La3Te4 (I-43d): calculated and measured properties

### Grüneisen parameter at 300 K
| source | value | notes |
|---|---|---|
| a learned potential, quasi-harmonic to first order, on a structure that the potential relaxed and DFT didn't | 2.06 | calculated |
| expt. | 1.76 | 295 K, experimental thermodynamic value from Delaire et al. 2009 |